C$_{10}$H$_{16}$N$_{2}$O$_{8}$Pd (P1), pressurized to 1 GPa | rVV10 | volume: 8.2 Å³ per atom [measured: C10H16N2O8Pd (P1) at ambient pressure: volume 8.65 Å³/atom (200 K, diffraction)]
ordered Hf$_{0.25}$Ti$_{0.75}$O$_{2}$ (Cm), +2% isotropic strain within the (100) plane | r2SCAN meta-GGA | volume: 12.2 Å³ per atom